Simulation summary

CoRu₃ (#194) / r2SCAN / quadrupole coupling size (Ru): 5.72 MHz / highest NQR line (Ru): 1.53 MHz
Sc₄Al₃ (#191) / r2SCAN / magnetic moment: 0.1 μB per atom
BaMnF₅ (#19) / r²SCAN+U / bulk modulus: 47 GPa
FrNbS₄ (#15) / r²SCAN+rVV10 / mean Bader charge (Fr): 0.86 e / mean Bader charge (Nb): 1.99 e / mean Bader charge (S): -0.71 e
ordered PbTe₀.₅Se₀.₅ (#166) / r²SCAN with spin–orbit coupling / r2SCAN gap with the coupling: 0.11 eV; vs lab value: PbTe0.5Se0.5 (alloy, Fm-3m): band gap 0.3 eV (300 K, optical gap)
Y₂CoRuSi₂ (#115) / r2SCAN / mean spins within spheres (Co): 0.10 μB / mean spins within spheres (Ru): 0.05 μB
PdF2-type cobalt(II) fluoride / HSE06 / computed least direct gap: 5.02 eV
CaAuInAl (#12) / r2SCAN / states at the Fermi level per eV per atom of its element (Ca 3d): 0.34 / states at the Fermi level per eV per atom of its element (Au 5d): 0.050 / states at the Fermi level per eV per atom of its element (In 5s): 0.038 / states at the Fermi level per eV per atom of its element (In 5p): 0.28 / states at the Fermi level per eV per atom of its element (Al 3p): 0.31
ScIr₂Sn₂ (#59) / r2SCAN / mean Bader charge (Sc): 1.63 e / mean Bader charge (Ir): -1.42 e / mean Bader charge (Sn): 0.60 e
LiAgPa₂O₆ (#146) / r²SCAN with spin–orbit coupling / valence spin splitting: 87 meV / valence spin splitting coefficient α: 0.34 eV Å / conduction spin splitting: 5 meV / conduction spin splitting coefficient α: 0.10 eV Å
Sr₂Ni₃Si₂ (#51) / r2SCAN / resistivity times mean free path along worst axis: 90.2 ×10⁻¹⁶ Ω m²
Y₃CoIn₃Ge₂ (#189) / r2SCAN / computed band gap: 0.0 eV
CrRuAs₂ (#31) / r2SCAN / shear modulus: 77.8 GPa / Young's modulus: 197 GPa / Poisson ratio: 0.27 / density: 8.08 g/cm³ / hydrostatic bulk modulus: 138 GPa / universal anisotropy index: 0.38
BaTe₃O₇ (#14) / r2SCAN / bulk modulus: 38 GPa
CaY₂Te₃ (#71) / r²SCAN+rVV10 / reflectance (450 nm): 16 % / reflectance (550 nm): 10 % / reflectance (633 nm): 13 % / reflectance (650 nm): 16 %
ordered Hf₀.₇₅Zr₀.₂₅N (#221) / r2SCAN / computed band gap with spin-orbit coupling: 0.00 eV